| compound | space group | system | functional | result | observed |
|---|---|---|---|---|---|
| CsCl<sub>3</sub> | R-3m, no. 166 | on the lattice of CsBr3 | HISS | calculated smallest direct gap 4.833 eV | - |
| BaZnS<sub>2</sub> | R-3m, no. 166 | - | evGW0@r2SCAN | calculated band gap 4.8 eV | - |
| ordered Y<sub>2</sub>Si<sub>1.5</sub>Ge<sub>0.5</sub>O<sub>7</sub> | Pm, no. 6 | - | r2SCAN | volume 13 Å³/atom | - |
| CsSbS<sub>2</sub> | R-3m, no. 166 | - | r2SCAN | volume 29 Å³/atom | CsSbS2 (P21/c): volume = 32.64 Å³/atom (diffraction) |